DFT results

formula & space group & observed & method & V/N [Å3/atom] \\
\hline
LiAlTe2 & I-42d & - & r2SCAN+rVV10 & 29.7 \\
Mn$_{11}$Na$_{4}$O$_{24}$ & P1 & - & r2SCAN+U & 11.1 \\
ZnIrOsTa & F$\bar{4}$3m & - & r2SCAN meta-GGA & 14.8 \\
cubic SnBaO$_{3}$ & - & volume = 13.87 Å³/atom (diffraction) & r2SCAN meta-GGA & 14.1 \\
ZnCuMo$_{9}$Ti$_{6}$Ge$_{4}$C$_{12}$ & P3 & - & r2SCAN meta-GGA & 11.9 \\
Sn$_{2}$Co$_{12}$K$_{3}$As$_{34}$ & C2/m & - & r2SCAN meta-GGA & 17.1 \\
Y6Ni23 & R3m & - & r2SCAN meta-GGA & 13.9 \\
Be$_{12}$Pt & I4/mmm & - & r2SCAN meta-GGA & 8.4 \\